## Co4N (Pm-3m, No. 221), +2.25% (001) biaxial strain, out-of-plane dimension fixed
PBEsol results
⟨dNN⟩: 2.016 Å
shortest bond length from Co to its first coordination sphere: 1.841 Å
longest center-to-vertex distance in the Co coordination polyhedron: 2.663 Å

## PdAl2F8 (C2/m, No. 12)
HSE06 results
remark: doubtful: a missing or small moment may come from starting with too little spin, or none
calculated VBM–CBM gap: 2.25 eV

## Cu3AgSn5 (I-4m2, No. 119), same cell size and shape as Cu3AgIn5
r2SCAN results
remark: doubtful
electronic DOS in a window of about ±0.2 eV centered on the Fermi energy: 0.325 states/eV per atom

## D022 NbNi3, +2% uniaxial strain parallel to [001]
mTASK results
electronic DOS in a window of about ±0.2 eV centered on the Fermi energy: 0.376 states/eV per atom
Fermi-surface average of vF: 4.438 10⁵ m/s

## VMnAl2 (P4/mmm, No. 123), (001) plane strained biaxially by -3%
HSE06 results
net spin moment: 0.86 μB/atom

## Ga3Al4As6Sb (Imm2, No. 44)
PBEsol results
me*: 0.08 m0

## V6O (P-31m, No. 162)
PBEsol results
volume: 12.1 Å³/atom

## SrCaY4O8 (F-43m, No. 216)
MACE-MPA-0 (machine-learned potential) results
volume: 16.7 Å³/atom

## Sr2HfBiO6 (P2_1/c, No. 14)
mBEEF results
electronic DOS in a window of about ±0.4 eV centered on the Fermi energy: 0.211 states/eV per atom

## MgCd2Zn2O5 (I-4m2, No. 119)
LDA results
hole effective mass (harmonic mean over directions): 0.312 m0

## TiCu6Al5 (Cmmm, No. 65)
SG4 results
volume: 13.2 Å³/atom

## Sr2IrInO6 (C2/m, No. 12), (001) plane strained biaxially by +1.5%
r2SCAN results
net spin moment: 0.20 μB/atom

## Pb4MgS3Se2 (I4mm), +4.5% shear strain between [100] and [001]
PBEsol results
calculated VBM–CBM gap: 0.44 eV

## PbZnSeTe (Cc, No. 9)
PBEsol results
E_form: -0.38 eV atom⁻¹

## Nb2Ru3Mo4 (P-3m1, No. 164)
r2SCAN results
crystal density: 10.38 g/cm3
⟨dNN⟩: 2.602 Å
lattice constant a: 4.432 Å
c-axis lattice parameter: 8.209 Å
Ru-site bond distance averaged over the first neighbor shell: 2.867 Å

## CdZnTe2 (P-4m2), +2% uniaxial strain along [110]
GLLB-SC results
hole effective mass (harmonic mean over directions): 0.209 m0

## FeAl5 (P-62m, No. 189), spins antiparallel between neighbouring (0001) planes
r2SCAN results
net spin moment: 0.00 μB/atom

## ordered ZnP0.5As1.5 (Cmc2_1, No. 36)
vdW-DF3-opt2 results
remark: doubtful: it includes the strain energy of another functional's geometry
E_form: -0.03 eV atom⁻¹

## K2ZrTaN6 (P4/mmm, No. 123), P4/mmm ordering, 33% unlike pairs
HSEsol results
remark: doubtful: it includes the strain energy of another functional's geometry
E − E(Fm-3m ordering): 23.78 meV per atom

## WPt5 (P-62m)
SCAN results
remark: doubtful: it includes the strain energy of another functional's geometry
E_form: -0.21 eV atom⁻¹

## Li3PO4 (Pnma, No. 62), (010) plane strained biaxially by +2%
HSE06 results
calculated VBM–CBM gap: 7.69 eV
observed: unstrained Li3PO4 (Pnma): optical gap = 8.37 eV (single crystal, 78 K, optical absorption edge at K = 100 cm-1)

## RuO2 (P4_2/mnm, No. 136), (001) plane strained biaxially by -3%
r2SCAN+rVV10 results
calculated VBM–CBM gap: 0.00 eV
observed: unstrained RuO2 (rutile, P42/mnm): band gap = 0 eV (metallic, no gap)

## TiNbRu2Co2 (Imm2, No. 44), (010) plane strained biaxially by +2.25%
r2SCAN results
volume: 14.1 Å³/atom

## Hf6ZnBi2 (P-62m)
r2SCAN results
electronic DOS in a window of about ±0.2 eV centered on the Fermi energy: 0.410 states/eV per atom

## Mn5CuGe2 (Amm2, No. 38), -2% uniaxial strain parallel to [010]
PBEsol results
electronic DOS in a window of about ±0.2 eV centered on the Fermi energy: 0.854 states/eV per atom
spin polarization around the Fermi energy: 33.21 %
largest on-site spin moment: 1.910 μB
strain energy per atom: 3.562 meV per atom
axial stress under uniaxial loading (tensile positive): -4.888 GPa

## SrCaLu4O8 (Amm2, No. 38)
MS-PBEl results
me*: 0.67 m0

## FeCuO3 (R-3)
PBEsol results
lattice constant a: 4.838 Å
c-axis lattice parameter: 13.57 Å
crystal density: 6.060 g/cm3
⟨dNN⟩: 1.858 Å

## spinel ZnGa2O4 (Fd-3m, No. 227)
GW (G0W0 from PBEsol) results
calculated VBM–CBM gap: 4.32 eV

## CuCd2GaSe4 (Pmn21)
evGW@r2SCAN results
calculated lowest direct band-gap energy E_dir: 0.990 eV
median of the optical transition energies: 5.394 eV

## Pb2Hg2STe3 (C2/m, No. 12)
r2SCAN results
electronic DOS in a window of about ±0.2 eV centered on the Fermi energy: 0.242 states/eV per atom

## Ba3ZnSe4 (R-3c, No. 167), +1.6% uniaxial strain parallel to [0001]
r2SCAN results
average transverse strain: -0.311 %

## C14H18Br2At2N2 (P-1, No. 2), -0.75% uniaxial strain parallel to [100]
B1WC results
calculated VBM–CBM gap: 3.48 eV